{"formula": "epsilon-Ag₃Sn", "case": "(100) face, film thickness 7.2 Å", "xc": "GGA-PBEsol", "work function [eV]": 4.53}
{"formula": "iron oxide Fe₂O₃", "sg": "R3̄c, No. 167", "case": "(0001) face, film thickness 8.8 Å", "xc": "r²SCAN", "work function [eV]": 3.34, "experimental value": "Fe2O3 (α, R-3c): work function 5.4 eV (single crystal, (0001) face, polished and annealed)"}
{"formula": "indium selenide InSe", "sg": "Pnnm, No. 58", "case": "(010) face, film thickness 22.1 Å", "xc": "GGA-PBEsol", "work function [eV]": 4.27, "experimental value": "InSe (R3m): work function 4.5 eV ((001) face, XPS secondary-electron cutoff)"}
{"formula": "intermetallic MoRu", "sg": "P6̄m2, No. 187", "case": "(112̄0) face, film thickness 4.1 Å", "xc": "r2SCAN+SOC", "work function [eV]": 4.00}
{"formula": "epsilon-Cu₃Sn", "sg": "Pmmn, No. 59", "case": "(100) face, film thickness 6.4 Å", "xc": "GGA-PBEsol", "work function [eV]": 4.66}
{"formula": "δ-TiH2", "sg": "Fm-3m", "case": "(111) surface, 23.0 Å film", "xc": "r²SCAN", "work function [eV]": 4.07}
{"formula": "chromium boride CrB", "case": "(001)-oriented film, thickness ≈ 7 Å", "xc": "GGA-PBEsol", "remark": "doubtful", "work function [eV]": 4.57}
{"formula": "iron cobalt boride FeCoB₂", "sg": "Pmc2₁, No. 26", "case": "(010) face, film thickness 11.8 Å", "xc": "DFT-LDA", "work function [eV]": 4.97}
{"formula": "Ta2NbC3", "sg": "Immm", "case": "(010) surface, 6.7 Å film", "xc": "r²SCAN", "work function [eV]": 3.50}
{"formula": "MgIn5", "sg": "P-62m", "case": "(10-10) surface, 10.1 Å film", "xc": "r²SCAN", "work function [eV]": 4.09}
{"formula": "face-centered cubic Rh", "case": "(311) face, film thickness 4.6 Å", "xc": "GGA-PBEsol", "work function [eV]": 5.21, "experimental value": "Rh (fcc, Fm-3m): work function 4.8 eV (photoelectric)"}
{"formula": "bismuth aluminum sulfide BiAlS₃", "sg": "P3m1, No. 156", "case": "nanosheet, thickness of 3 layers", "xc": "HSEsol", "remark": "doubtful: the step to a band edge, which was taken from another method's bands, may not hold here", "work function [eV]": 3.44}
{"formula": "gold indium oxide AuInO₂", "sg": "R3̄m, No. 166", "case": "(101̄0) face, film thickness 5.7 Å", "xc": "GGA-PBEsol", "work function [eV]": 5.76}
{"formula": "AuAg", "sg": "P-6m2", "case": "(11-20) surface, 7.3 Å film", "xc": "GGA-PBE", "work function [eV]": 4.69}
{"formula": "intermetallic CoAl", "case": "(110)-oriented film, thickness ≈ 10 Å", "xc": "GGA-PBE", "work function [eV]": 4.86}
{"formula": "intermetallic PdAuSn₂", "case": "(101̄0)-oriented film, ≈15 Å thick, Sn → Bi substitution at the outermost Sn sites", "xc": "GGA-PBE", "work function [eV]": 4.13}
{"formula": "Mn3Ge", "sg": "Pm-3m", "case": "(111) surface, 6.2 Å film", "xc": "WC", "work function [eV]": 4.45}
{"formula": "C54-TiSi₂", "case": "(001) face, film thickness 6.4 Å", "xc": "GGA-PBEsol", "work function [eV]": 3.83, "experimental value": "TiSi2 (Fddd): work function 3.95 eV"}
{"formula": "beta-MnO2", "sg": "P42/mnm", "case": "(100) surface, 8.9 Å film", "xc": "GGA-PBE", "remark": "not the ground state", "work function [eV]": 6.84, "experimental value": "MnO2 (β, P42/mnm): work function 5.38 eV (pyrolytic, n-type, high vacuum after heat treatment)"}
{"formula": "Te", "sg": "P3121", "case": "(0001) surface, 8.0 Å film", "xc": "SCAN", "work function [eV]": 4.71, "experimental value": "Te (P3121): work function 4.73 eV (approximate, photoelectric threshold)"}
{"formula": "FeB-type TiSi", "case": "(100) face, film thickness 6.5 Å", "xc": "GGA-PBE", "work function [eV]": 2.94}
{"formula": "tetrataenite (NiFe)", "case": "(110) face, film thickness 5.2 Å", "xc": "GGA-PBEsol", "work function [eV]": 4.81}
{"formula": "palladium tantalum niobium sulfide PdTaNbS₆", "case": "neutral V_S (site 5 of 6) in a sheet, 27-atom supercell", "xc": "GGA-PBE", "remark": "doubtful", "work function [eV]": 5.32}
{"formula": "titanium platinum silicide TiPtSi₂", "sg": "Pmn2₁, No. 31", "case": "(100) face, film thickness 6.0 Å", "xc": "r²SCAN", "work function [eV]": 4.59}